Computed values

We ran r2SCAN+U on Ni2SiO4 in Pnma and found that its atomic volume is 10.2 Å^3/atom. In experiments on it, the volume is 10.11 Å³/atom (diffraction).
We ran r2SCAN+rVV10 on the (312) surface of Cu(NH3)Cl in I213 and found that its specific surface energy is 0.23 J m⁻².
When Sr4RhPt intermetallic in C2/c is calculated with r²SCAN, the degree of current spin polarization (negative when minority-spin dominated) is 0.00 %, the lowest intraband plasma frequency over all polarization directions is 1.78 eV, the largest principal plasma frequency is 2.87 eV, the ρ × λ is 38.6 10⁻¹⁶ Ω m², the ρ_0λ along the optimal transport axis is 25.6 10⁻¹⁶ Ω m² and the product of bulk resistivity and mean free path along the least favourable axis is 59.7 10⁻¹⁶ Ω m².
When InGeTe in R-3m is calculated with HSE, the minimum vertical separation between the two lowest conduction bands near the CBM (HSE06, up to 5 eV) is 1.59 eV.
When KSc(SO4)2 in C2/m is calculated with HSE, the calculated E_g^dir is 6.50 eV.
We ran r2SCAN+rVV10 on a (100)-oriented surface of ullmannite-type IrSbSe in P213 and found that its IP is 5.13 eV.
We ran r²SCAN on NaSn3 in Pm-3m and found that its bulk modulus is 43 GPa.
We ran Boltzmann equation in r2SCAN+U on AuCrO4 (gold chromium oxide) in P-1 (remark: without scattering by spins) and found that its ratio of maximum to minimum directional lattice thermal conductivity at 300 K from the Boltzmann transport equation with r2SCAN+U is 2.47, its minimum over directions of the lattice thermal conductivity κ_l at 300 K from Boltzmann transport using r2SCAN with a Hubbard U correction is 6.13 W/(m·K) and its average lattice thermal conductivity at 300 K (r2SCAN+U) is 11.42 W/(m·K).
We ran r²SCAN on a (001)-oriented surface of SrZn5 intermetallic in Pnma (remark: perhaps lowered by a distortion) and found that its specific surface energy is 0.99 J m⁻².
We ran r²SCAN on Ca3Au intermetallic in Pnma and found that its root-mean-square Fermi speed ⟨v_F²⟩^(1/2) is 3.49 10⁵ m/s, its plasma frequency along the a axis is 2.70 eV, its Drude plasma frequency for E ∥ b is 3.11 eV and its plasma energy along the c direction is 2.80 eV.
We ran r²SCAN on Sc2AsSe in I41/amd and found that its elastic shear modulus is 59 GPa and its modulus of elasticity in tension is 145 GPa.
We ran r²SCAN on Hf2GaSi (hafnium gallium silicide) in P21/m and found that its D_calc is 10.68 g/cm³, its formation energy with respect to competing phases is -19 meV atom⁻¹, its cohesive energy is 5.81 eV atom⁻¹ and its N(E_F) is 0.38 per eV per atom.
We ran r²SCAN on a (061)-oriented surface of PrSn2 intermetallic in Cmmm and found that its specific surface energy is 0.62 J m⁻².
When CaV2O6 (calcium vanadium oxide) in C2/m is calculated with r2SCAN+rVV10, the magnetic moment per atom is 0.00 μB/atom.
We ran r²SCAN on RuGe2 (ruthenium germanide) in C2/m and found that its root-mean-square Fermi speed ⟨v_F²⟩^(1/2) is 2.30 10⁵ m/s, its plasma frequency along the a axis is 1.32 eV, its Drude plasma frequency for E ∥ b is 0.94 eV and its plasma energy along the c direction is 1.55 eV.
When ZnGaAsS in R3m is calculated with DD-r2SCANH with spin-orbit coupling, the calculated E_gap is 2.05 eV.